Computed values

With DFT-LDA, we obtain for RuSi (ruthenium monosilicide) in No. 194 (starting from the NiAs-type structure) a ΔE_f of -0.40 eV/atom. Experimentally, RuSi (phase not stated) has a formation enthalpy of -15.9 kcal/mol (298 K). Calculations on theta-alumina in No. 12 (-2% (001) biaxial strain) with GGA-PBEsol yield a volume per atom of 9.2 Å³/atom. In the lab, unstrained Al2O3 (C2/m) shows a volume of 9.37 Å³/atom (diffraction). With GGA-PBEsol, we obtain for LiI (lithium iodide) in No. 186 (-1.5% (0001) biaxial strain) (remark: without LO-TO splitting) a highest Γ-point phonon frequency of 320 cm^-1. Experiment gives LiI (Fm-3m) a highest zone-centre phonon of 144 cm⁻¹ (film, far-infrared transmission). Calculations on ordered In0.5Al0.5P0.5Sb0.5 in No. 25 (+0.75% (010) biaxial strain) with r²SCAN yield a computed VBM–CBM gap of 0.65 eV. Calculations on barium hafnium lead oxide (Ba2HfPbO6) in No. 123 with PW91 (remark: doubtful: it includes the strain energy of another functional's geometry) yield a ΔE_f of -2.69 eV/atom. With EAM (force field), we obtain for the Co-Al-Cu compound Co5Al2Cu in No. 156 (remark: without LO-TO splitting) a highest Γ-point phonon frequency of 318 cm^-1. With PET-OMat-S (machine-learned potential), we obtain for the Co-Ni-Cu compound Co5Ni2Cu in No. 156 a ΔE_f of 0.02 eV/atom. With PBE+D3(BJ), we obtain for CdCl2-type nickel chloride a volume per atom of 19.5 Å³/atom. In experiments on NiCl2 (R-3m), the volume is 20.31 Å³/atom (diffraction). With GGA-PBEsol, we obtain for cubic sodium selenoantimonate (-1% (001) biaxial strain) a strain energy per atom of 0.613 meV per atom and an avg. in-plane stress (+ = tension) of -0.391 GPa. With DFT-LDA, we obtain for cadmium beryllium nitride (CdBe2N2) in No. 164 (constrained to the MgBe2N2 lattice) a m_h* (harmonic average over directions) of 0.556 mₑ. With GGA-PBE, we obtain for Ga2GeSiO7 in Cm an effective mass of electrons of 0.32 mₑ. With r²SCAN, we obtain for a 2D sheet of BiSbS3 (uniaxially strained in-plane by -0.75%, normal to a shortest lattice vector) a computed lowest direct band-gap energy E_dir of 1.463 eV. With r²SCAN, we obtain for barium tin zirconium oxide (BaSnZr2O6) in No. 25 (-2.4% (010) biaxial strain) (remark: doubtful) a m_h* (harmonic average over directions) of 1.642 mₑ. Calculations on A15 Nb3Pt (under 4 GPa pressure) with GGA-PBEsol yield a lowest q = 0 optical phonon frequency ν_opt (minus sign if imaginary) of 71.27 cm^-1. With GGA-PBEsol, we obtain for SnSi2CGe2 in No. 119 (-1.6% (001) biaxial strain) a volume per atom of 18.6 Å³/atom. Calculations on ordered Hg0.375Zn0.625S in No. 6 (+1% [010] uniaxial strain) with DFT-LDA yield a m_h* (harmonic average over directions) of 0.267 mₑ, a strain energy per atom of 0.404 meV per atom and a uniaxial tensile stress (negative in compression) of 0.677 GPa. Calculations on ordered Ba0.5Sr0.5Cd2As2 in No. 164 (under 0.5 GPa pressure) with r²SCAN yield a volume strain ε_V of -0.951 %. Calculations on lithium bismuth selenide (LiBi6Se8) in No. 148 with revPBE yield a near-Fermi-level density of states (DOS, window half-width ≈ 0.4 eV) of 0.413 states/eV per atom. Calculations on hafnium tungsten oxide (HfWO5) in No. 107 with GGA-PBEsol yield an effective mass of electrons of 0.44 mₑ. Calculations on the Ni-Cu compound NiCu in No. 12 (-1.2% [010] uniaxial strain) with DFT-LDA yield a lattice parameter along the a axis of 8.122 angstrom, a b-axis length of 2.424 angstrom, a unit-cell parameter c of 4.284 angstrom, a D_calc of 9.760 g/cm^3, a mean NN distance of 2.417 angstrom and a smallest first-neighbour distance of nickel of 2.411 angstrom. Calculations on ordered SnS1.6Se0.4 in No. 156 with PBE+D3(BJ) yield an effective mass of electrons of 0.38 mₑ. Calculations on gallium aluminum arsenide (Ga2AlAs3) in No. 44 with GW (G0W0 from PBE) yield a computed VBM–CBM gap of 1.80 eV. Calculations on tungsten platinum silicide (WPtSi) in No. 62 (constrained to the TiPtSi lattice) with GGA-PBEsol yield a near-Fermi-level density of states (DOS, window half-width ≈ 0.4 eV) of 0.580 states/eV per atom. Calculations on potassium lithium manganese fluoride (K2LiMnF6) in No. 225 with GGA-PBEsol yield a ΔE_f of -2.75 eV/atom.